| Compound | Symmetry | System | Method | Remark | Vacuum work function [eV] | experiment |
|---|---|---|---|---|---|---|
| GeSi3C3Sn | P3m1 | (11-20) surface plane, slab thickness = 8.4 Å | PBE+D3 | - | 4.5 | - |
| RhWO2S2 | Cmmm | (010) surface plane, slab thickness = 16.0 Å | PBE | - | 5.6 | - |
| ZrTa3C4 | P21/m | (010) surface, 6.4 Å film | r2SCAN | - | 3.9 | - |
| Pt2GeSi | Pmma | (100) surface, 7.5 Å film | PBE | - | 4.9 | - |
| Nb2Mo3 | C2/m | (001) surface plane, slab thickness = 13.7 Å | optB88-vdW | - | 4.0 | - |
| ScSbSe2Te | R3m | sheet, 2 layers thick | LDA | doubtful | 5.8 | - |
| rutile VO2 | P42/mnm | (100) surface, 11.3 Å film | revPBE | - | 5.6 | VO2 (P21/c): work function 4.81 eV |
| TiNbO4 | I-4m2 | (100) surface plane, slab thickness = 3.9 Å | RPBE | - | 3.6 | - |
| fluorite-type lanthanum dihydride | - | (110) surface plane, slab thickness = 4.0 Å | LDA | - | 2.4 | - |
| Cr3TaCN3 | P3m1 | (11-20) surface plane, slab thickness = 5.5 Å | PBE | doubtful | 3.9 | - |
| VW2Si6 | C2/m | (010) surface plane, slab thickness = 4.5 Å | PBEsol | - | 4.6 | - |
| cobalt (Co) | - | (111) film, ~8 Å thick, outermost Co replaced by Pd | LDA | - | 5.5 | - |
| NaCrSe2 | R-3m | (11-20) surface, 3.7 Å film | PBEsol | - | 4.0 | - |
| graphite (carbon) | P63/mmc | sheet, 4 layers thick | LDA | doubtful | 4.6 | C (graphene monolayer, P63/mmc): work function 4.4 eV (monolayer, UPS) |
| rock-salt ScS | Fm-3m | (001) surface, 7.7 Å film | PBE | - | 2.8 | - |
| TaTiSi2 | Pmc21 | (010) surface, 10.0 Å film | PBEsol | - | 4.2 | - |
| TaWO4 | Cmmm | (010) surface, 3.5 Å film | PBE | - | 5.1 | - |
| ordered Hf0.2Ti0.8N | Immm | (001) surface plane, slab thickness = 7.6 Å | PBE | - | 3.1 | - |
| χ-WCo3 | - | (0001) surface plane, slab thickness = 8.2 Å | r2SCAN | doubtful | 5.0 | - |
| TaMoN2 | P-3m1 | (10-10) surface plane, slab thickness = 10.0 Å | PBE+rVV10L | - | 4.3 | - |
| RuNiSi2 | P21 | (100) surface, 9.1 Å film | r2SCAN | - | 4.5 | - |
| β-nickel monoaluminide | - | (110) surface plane, slab thickness = 10.2 Å | PBE | - | 4.8 | work function 4.81 eV (CsCl structure (B2), (110) face, photoemission low-energy cutoff) |
| tungsten mononitride (WN) | P63mc | (10-10) surface plane, slab thickness = 7.5 Å | RPBE | - | 4.2 | WN (phase not stated): work function 5 eV |
| Ag2NiSn | P4/nmm | (100) surface plane, slab thickness = 4.2 Å | PBEsol | - | 4.4 | - |